Calculated properties

Crystal & Space group & System & Method & Remark & Result & observed \\
\hline
Al3PAs2 & Imm2 & - & PET-OMAD-S (machine-learned potential) & - & bulk modulus B$_{0}$ 72 GPa & - \\
lutetium lanthanum gallium oxide Lu$_{3}$La$_{3}$Ga$_{2}$O$_{10}$ & Fmm2 & - & MACE-MPA-0 (machine-learned potential) & without LO-TO splitting & highest Γ-point phonon frequency 615 cm-1 & - \\
indium gallium phosphide InGaP$_{2}$ & P3m1 & - & LDA & - & elastic modulus C$_{33}$ 169.0 GPa; elastic modulus C$_{44}$ 34.27 GPa; Poisson's ratio (Voigt–Reuss–Hill average) 0.272; empirical-model Hv 6.284 GPa; polycrystalline longitudinal sound velocity 5.378 km/s; transverse wave speed c$_{T}$ in a polycrystalline solid 3.008 km/s & - \\
intermetallic PdAu$_{2}$Sn & Fm$\bar{3}$m & - & PBEsol & - & E$_{form}$ -0.2 eV atom⁻¹ & - \\
InGaS3 & I4/mcm & - & MACE-MPA-0 (machine-learned potential) & - & wavenumber of the lowest-lying optical phonon at the Brillouin zone centre (negative if imaginary) -195.6 cm-1 & - \\
SnSiC2 & P63mc & -0.8% biaxial strain in the (0001) plane & PBE & - & wavenumber of the lowest-lying optical phonon at the Brillouin zone centre (negative if imaginary) 82.44 cm-1 & - \\
manganese tin silicide Mn$_{2}$SnSi & P$\bar{6}$m2 & - & PET-OMat-S (machine-learned potential) & without LO-TO splitting & highest Γ-point phonon frequency 356 cm-1 & - \\
Ga2NAs & R3m & - & PBEsol & - & volume per atom 17 A^3/atom & - \\
PtS & P42/mmc & - & WC & - & volume per atom 18 A^3/atom & volume = 18.36 Å³/atom (diffraction) \\
Cs$_{2}$PbCl$_{3}$I$_{3}$ & R3m & - & SevenNet-l3i5+D3(BJ) (machine-learned potential) & - & volume per atom 39 A^3/atom & - \\
In2YAlN4 & Pm & - & PBEsol & - & E$_{form}$ -0.7 eV atom⁻¹ & - \\
AlBNSb & P3m1 & - & rev-vdW-DF2 & - & E$_{form}$ 0.0 eV atom⁻¹ & - \\